Computed values

Calculations on AlV2Re intermetallic in Fm-3m with PET-OMAD-S (machine-learned potential) yield a mixing enthalpy with respect to Fm-3m AlRe3 and Fm-3m AlV3 of -136.9 meV per atom and a Poisson's ratio (Voigt–Reuss–Hill average) of 0.393. With GGA-PBE, we obtain for the (110) surface of RhNiAl2 in P4/mmm (4.2 Å film) a density of states within about 0.2 eV of the Fermi energy of 0.571 states/eV per atom. Calculations on InTaO4 (indium tantalum oxide) in Cmcm with GGA-PBE yield a V/N of 15 A^3/atom. As measured, InTaO4 (P2/c) has a volume of 11.98 Å³/atom (diffraction). Calculations on a (010)-oriented surface of FeCoB2 (iron cobalt boride) in Amm2 (5.7 Å thick) with GGA-PBE yield a theoretical energy band gap of 0.0 eV. With HSE06@PBE, we obtain for a (001)-oriented surface of scheelite HfGeO4 (10.6 Å thick) a theoretical energy band gap of 5.3 eV. With PET-OMAD-S (machine-learned potential), we obtain for P at the C position (site 2 of 3) in SiGe5C6 in P31m (on 1 of 18 sublattice sites) a substitution energy E_sub of 0.5 eV. With revPBE, we obtain for CaCu2Pt3 intermetallic in Cmmm a density of states within about 0.4 eV of the Fermi energy of 0.603 states/eV per atom and a mixing enthalpy with respect to P6/mmm CaCu5 and P6/mmm CaPt5 of -91.85 meV per atom. Calculations on a neutral Ti vacancy defect in ZrTiCN in R3m (pure-element reservoirs, 28-atom supercell) with AM05 (remark: doubtful: it includes the strain energy of another functional's geometry) yield a defect formation energy of 6.2 eV. Calculations on Co2PdNi in Pmmm with EAM (force field) yield an arithmetic mean of the Voigt and Reuss shear moduli of 53.72 GPa, an E_Hill of 145.5 GPa, a Poisson's ratio (Voigt–Reuss–Hill average) of 0.354, a v_L (polycrystal) of 4.969 km/s, an isotropic aggregate V_S of 2.361 km/s and a Θ_D (elastic) of 343.6 K. With PBE+D3(BJ), we obtain for neutral antisite S on the Mo sublattice (next to 3 S and 3 Te) in ordered MoS1.5Te0.5 in P3m1 (supercell of 24 atoms) an average outward movement of the atoms coordinating the defect site of 0.078 Å and a displacement d_max of the most displaced host atom of 0.115 Å. Calculations on Ge substituting for N (site 1 of 2) in β-Si3N4 in P63/m (1 in 16) with r²SCAN (remark: doubtful: the moment doesn't fit the electron count, so bands are partly filled on this k-mesh) yield a net spin magnetic moment per cell of 0.500 Bohr magnetons and a largest atomic spin magnetic moment of 0.176 Bohr magnetons. With RPBE+U, we obtain for a (10-10)-oriented surface of Zn3SSe2 in P6_3mc (3.4 Å thick) a VBM depth below vacuum of 5.8 eV. With GGA-PBEsol, we obtain for an ultrathin sheet of ScBiSeTe2 an E_vac − E_CBM of 4.7 eV. With r²SCAN, we obtain for a (100)-oriented surface of Mo3Ag2 intermetallic in C2/m (20.4 Å thick) a density of states within about 0.2 eV of the Fermi energy of 0.647 states/eV per atom. Calculations on a (100)-oriented surface of ordered Ge0.25Si0.75 in C2/m (H-terminated 6.3 Å slab) with GGA-PBE yield a VBM depth below vacuum of 4.9 eV. With GGA-PBE, we obtain for YLuAl2O6 (yttrium lutetium aluminum oxide) in R32 a density of 6.734 g/cm³, an average nearest-neighbor distance of 1.964 Å, a lattice parameter a of 5.280 Å, a length of lattice vector c of 12.68 Å, an average distance d_avg from Y to the 3 nearest atoms of 2.228 Å and an average distance d_avg from Lu to the 3 nearest atoms of 2.183 Å. With LDA, we obtain for LiFeP in P4/nmm a density of states within about 0.2 eV of the Fermi energy of 0.509 states/eV per atom. Calculations on an ultrathin sheet of ordered InSe0.5S0.5 in R3m (2 ML) with PBE+D3(BJ) (remark: doubtful) yield a hole effective mass (harmonic mean over directions) of 3.275 mₑ. With SCAN, we obtain for a neutral Li vacancy defect in LiAlBr4 (lithium aluminum bromide) in Cmmm (pure-element reservoirs, 48-atom supercell) (remark: doubtful: it includes the strain energy of another functional's geometry) a defect formation energy of 3.9 eV. With r²SCAN, we obtain for Si4GeC3 in P-43m (remark: doubtful) a density of states within about 0.4 eV of the Fermi energy of 0.094 states/eV per atom. Calculations on VW2Si6 in Fmmm with SevenNet-0 (machine-learned potential) yield a V/N of 13 A^3/atom. With PBE+D3(BJ), we obtain for an ultrathin sheet of ordered Sn0.5Ge0.5Se2 in P2/m (3 ML) an average nearest-neighbor distance of 2.617 Å, a geometric thickness (center to center of the outermost atoms) of 15.05 Å and an average interlayer spacing of 5.950 Å. Calculations on an ultrathin sheet of GeIn2Te4 in R-3m (thickness 1 layer) with optB88-vdW yield a density of states within about 0.2 eV of the Fermi energy of 0.236 states/eV per atom. With rSCAN, we obtain for a sheet of Bi2Se2Te a VBM depth below vacuum of 6.3 eV. Calculations on Co4Pd in Immm with MACE-MPA-0 (machine-learned potential) yield a frequency of the lowest Γ-point optical mode (negative values denote imaginary frequencies) of 110.8 cm^-1. With LDA, we obtain for a neutral Mo vacancy defect (site 2 of 2) in MoSnS2Se2 in P3m1 (pure-element reservoirs, 36-atom supercell) (remark: doubtful: it includes the strain energy of another functional's geometry) a defect formation energy of 4.6 eV. With PBE+D3(BJ), we obtain for an ultrathin sheet of ordered WS1.5Se0.5 in Pmn2_1 (thickness 1 layer) a cleaving energy of 0.6 J m⁻². With GGA-PBE, we obtain for RuNiAl2 intermetallic in P4/mmm a density of states within about 0.2 eV of the Fermi energy of 0.351 states/eV per atom and a ⟨v_F⟩ of 5.299 10⁵ m/s. Calculations on a neutral N vacancy defect (site 1 of 4) in ScAl5N6 (scandium aluminum nitride) in R3 (pure-element reservoirs, 24-atom supercell) with SevenNet-0+D3(BJ) (machine-learned potential) yield a defect formation energy of 6.1 eV. With GGA-PBE, we obtain for Ni2O3 (nickel oxide) in R-3c a density of states within about 0.4 eV of the Fermi energy of 0.670 states/eV per atom, a spin polarization near E_F of 7.64 % and a largest atomic spin magnetic moment of 0.403 Bohr magnetons. Calculations on Pb2SnMg3S3Se3 in Cm with GGA-PBE (remark: doubtful) yield a conduction-band effective mass of 0.29 mₑ. With GGA-PBEsol, we obtain for N at the C position (next to 2 Mo and 4 W) in ordered W0.5Mo0.5C in Pmm2 (on 1 of 16 sublattice sites) a lattice parameter a of 2.817 Å, a b of 2.896 Å, a length of lattice vector c of 5.013 Å, an avg. dopant–NN distance (6 neighbors) of 2.189 Å and a change in average atomic volume of -0.232 %.